We ran r2SCAN on zircon-type scandium(III) phosphate and found that its volume is 10.5 Å³/atom. In experiments on it, the volume is 10.43 Å³/atom (diffraction).

We ran r2SCAN on Li$_{4}$ZnSi (P$\bar{3}$m1) and found that its mean surface energy of the equilibrium shape is 0.61 J/m², its share of the equilibrium shape on its main form of face is 61 %, its flatness of the equilibrium shape is 1, its elongation of the equilibrium shape is 1.03, its sphericity of the equilibrium shape is 0.87 and its formation energy of a 5 nm particle is -0.179 eV per atom.

When CaMn$_{4}$Si$_{2}$ (P4$_{2}$/mnm) is calculated with r2SCAN, the bulk modulus is 71 GPa.

When Sr$_{8}$HfTi$_{7}$O$_{24}$ (I4mm) is calculated with r2SCAN, the energy of a vacancy of O in a face is 5.60 eV.

When the (112) surface of HfTaAl6 (P4/mmm) is calculated with r2SCAN, the work function is 4.13 eV.

When a (10-10)-oriented TbFe4B surface (No. 191) is calculated with RPBE, the adsorption energy of H by RPBE is -0.797 eV.

When NiCd (P4/mmm) is calculated with r2SCAN, the bulk modulus is 131 GPa.

We ran r2SCAN on Ti$_{2}$Ni$_{3}$Ge (P6$_{3}$/mmc) and found that its volume is 12.8 Å³/atom.